Calculated properties

magnesiochromite (MgCr$_2$O$_4$) / vdW-DF-cx / lattice parameter a: 8.322 Å [experiment: a = 8.333 Å (picrochromite, spinel, 299 K, X-ray diffraction)]
Ti2AlN (P63/mmc) / HSEsol / Debye characteristic temperature: 791 K [experiment: Debye temperature = 730 K (polycrystal, from elastic constants, ultrasonic pulse echo)]
EuCdGeSe4 (Ama2) / DFT (r2SCAN) / formation energy per atom: -1.04 eV atom⁻¹
K$_2$Mg(CO$_3$)$_2$ (R-3m, no. 166) / vdW-DF-cx / lattice parameter a: 5.180 Å / unit cell dimension c: 17.103 Å [experiment: a = 5.155, c = 17.31 Å (298 K, synchrotron powder XRD)]
Zn2PN3 (Cmc21) / OFR2 / lattice parameter a: 9.308 Å / b-axis length: 5.438 Å / unit cell dimension c: 4.952 Å [experiment: a = 9.378, b = 5.477, c = 4.924 Å (powder X-ray diffraction, on the paper's own axes)]
Zn2Te3O8 (C2/c) / r²SCAN+rVV10 / calculated energy gap: 3.72 eV [experiment: band gap = 3.75 eV (single crystal, optical absorption)]
AuCu3-type TmIn$_3$ / HSEsol / formation energy per atom: -0.49 eV atom⁻¹
tetragonal Mn2B (I4/mcm) / HSEsol / formation energy per atom: 0.11 eV atom⁻¹ [experiment: formation enthalpy = -91.6 kJ/mol (tetragonal, 298 K)]